DFT results

tetragonal OsPt6Ni (space group P4/mmm)
functional: DFT (PBEsol)
mean atomic volume: 14.3 A^3/atom

cubic Sr2SbTaO6 (space group Fm-3m), P = 6 GPa
functional: HSE06@PBE
calculated band gap: 2.15 eV

hexagonal Ru7Mo3 (space group P-6m2)
functional: PET-OMat-S (machine-learned potential)
mean atomic volume: 14.4 A^3/atom

Mg2In3 (space group R-3m)
functional: DFT (PBEsol)
density of states within about 0.2 eV of the Fermi energy: 0.368 states/eV per atom

TiCu2Al (space group Fm-3m)
functional: DFT (PBEsol)
mean atomic volume: 13.2 A^3/atom
experiment: volume = 13.66 Å³/atom (diffraction)

monoclinic ZrTeSe4 (space group C2/m), +1.5% equibiaxial strain in (100)
functional: HSE06+D3
unit-cell edge length a: 14.13 angstrom
cell parameter along the b axis: 3.895 angstrom
lattice constant c: 6.882 angstrom
mass density: 5.349 g cm⁻³
mean distance to the closest neighbouring atom: 2.719 angstrom
smallest first-neighbour distance of tellurium: 2.768 angstrom

MoW3Te8 (space group Pm)
functional: r2SCAN+D3(BJ)-ATM
density of states within about 0.4 eV of the Fermi energy: 0.236 states/eV per atom

cubic xenon (space group Fm-3m), P = 4 GPa
functional: G0W0+BSE
n(589 nm) with excitonic effects: 1.774
experiment: Xe (solid, Fm-3m) at ambient pressure: refractive index = 1.49 (at 488 nm, 60 K)

hexagonal Sc3BiN2 (space group P63/mmc)
functional: PET-OMat-S (machine-learned potential)
remark: without LO-TO splitting
highest optical phonon frequency at Γ: 471 cm⁻¹

orthorhombic HfCoGe (space group Pnma), +4.5% equibiaxial strain in (010)
functional: DFT (PBEsol)
mean atomic volume: 15.3 A^3/atom

tetragonal TiCrN (space group P4/nmm)
functional: AM05
density of states within about 0.2 eV of the Fermi energy: 0.585 states/eV per atom

orthorhombic lanthanum copper oxide
functional: r2SCAN meta-GGA
distance from lanthanum to the furthest atom in its first coordination sphere: 2.736 angstrom